Computed values

olivine LiFeAsO4 in Pnma
functional: r²SCAN+U
remark: without LO-TO splitting
highest zone-center phonon: 876 cm-1

bridgmanite (MgSiO₃) in Pnma, orthorhombic
functional: r²SCAN
remark: without LO-TO splitting
highest zone-center phonon: 862 cm-1
measured: MgSiO3 (R-3): highest zone-centre phonon 802 cm⁻¹ (powder, 293 K, Raman spectroscopy)

rock-salt MgSe in Fm-3m
functional: r²SCAN
remark: without LO-TO splitting
highest zone-center phonon: 182 cm-1

Co₇Ti₄Ge₆ in Im3̄m, cubic
functional: r²SCAN
remark: without LO-TO splitting
highest zone-center phonon: 334 cm-1

Fe3(PO4)2·8H2O in C2/m
functional: r²SCAN+U+rVV10
remark: without LO-TO splitting
highest zone-center phonon: 3564 cm-1

MgNb2O6 in Pbcn
functional: r²SCAN
remark: without LO-TO splitting
highest zone-center phonon: 907 cm-1
measured: MgNb2O6 (Pbcn): highest zone-centre phonon 906.8 cm⁻¹ (powder, doped, Raman)

melilite-type Be₂La₂GeO₇
functional: r²SCAN
remark: without LO-TO splitting
highest zone-center phonon: 928 cm-1

Mn5Si3-type Ti₅Si₃
functional: r²SCAN
remark: without LO-TO splitting
highest zone-center phonon: 451 cm-1